First-principles data

Calculations on rock-salt sodium bromide (Fm-3m) (at 2 GPa) with AM05 yield a calculated band gap of 4.31 eV. As measured, NaBr (Fm-3m) at ambient pressure has a band gap of 7.1 eV.

Calculations on Sm3Ni4Si4 (I-43m) with DFT (PBE) yield a lattice constant a of 7.227 Å.